First-principles data

ScInS2 (No. 194) by r2SCAN+rVV10 => V/N 22.1 A^3/atom
Sc2Rh5B2Te (P4/mbm) by r²SCAN => V/N 14.0 A^3/atom
LaBN2 (R-3m) by r2SCAN+rVV10 => V/N 16.7 A^3/atom [measured: LaBN2 (P-1): volume 12.64 Å³/atom (diffraction)]
Ta3BeB5 (No. 38) by r²SCAN => V/N 9.3 A^3/atom
ErAcAl4 (No. 191) by r²SCAN => V/N 23.5 A^3/atom
LaRuP (No. 129) by r²SCAN => V/N 22.4 A^3/atom
Ho2RuPt (I4/mmm) by r²SCAN => V/N 19.7 A^3/atom
NaVN2 (No. 129) by r²SCAN => V/N 12.6 A^3/atom
Th3Si5Te (Ama2) by r2SCAN+rVV10 => V/N 23.1 A^3/atom
CaPtBe (No. 194) by r²SCAN => V/N 18.8 A^3/atom
InAlO3 (No. 194) by r2SCAN+rVV10 => V/N 10.8 A^3/atom
Tm2SiO5 (P21/c) by r²SCAN => V/N 12.1 A^3/atom [measured: volume 12.20 Å³/atom (diffraction)]
YRuB2 (No. 62) by PBE => V/N 12.5 A^3/atom
CaSc4Ga5 (No. 63) by PBE => V/N 21.3 A^3/atom
AcPd2Si2 (I4/mmm) by r²SCAN => V/N 19.3 A^3/atom
CsLi2(OH)3 (P21/m) by r²SCAN => V/N 11.3 A^3/atom
HgGa3Te2 (No. 156) by r2SCAN+rVV10 => V/N 28.6 A^3/atom
NaCaAs (P4/nmm) by r2SCAN+rVV10 => V/N 29.6 A^3/atom
ReGa2Ge (No. 102) by r²SCAN => V/N 18.2 A^3/atom
beta-hafnium nitride bromide by r2SCAN+D4 => V/N 18.6 A^3/atom [measured: HfNBr (Pmmn): volume 21.12 Å³/atom (diffraction)]
indium(III) oxide (In2O3) (No. 164) by r2SCAN+rVV10 => V/N 12.2 A^3/atom [measured: In2O3 (R-3c): volume 12.61 Å³/atom (diffraction)]
half-Heusler LaPdBi by r²SCAN => V/N 27.7 A^3/atom
Zr2BeAs2 (P-6m2) by PBE => V/N 17.3 A^3/atom
fluorite-type NbH2 (Fm-3m) by PBE => V/N 7.9 A^3/atom [measured: volume 7.92 Å³/atom (diffraction)]
Hf2Au (No. 139) by r²SCAN => V/N 20.3 A^3/atom [measured: volume 20.19 Å³/atom (diffraction)]
K2Pt(NO2)3Cl3 (No. 11) by r2SCAN+rVV10 => V/N 17.2 A^3/atom
GdIBrCl (No. 2) by r2SCAN+D4 => V/N 38.0 A^3/atom
NiAsP (Pmn21) by r²SCAN => V/N 15.0 A^3/atom
Na3La2Th (No. 164) by BEEF-vdW => V/N 36.2 A^3/atom
Sc6Pt8F3 (No. 221) by r2SCAN+rVV10 => V/N 43.0 A^3/atom
YCu2InP2 (P-3m1) by r²SCAN => V/N 18.7 A^3/atom
L12 Pt3Ga by r²SCAN => V/N 14.9 A^3/atom [measured: Pt3Ga (P4/mbm): volume 14.76 Å³/atom (diffraction)]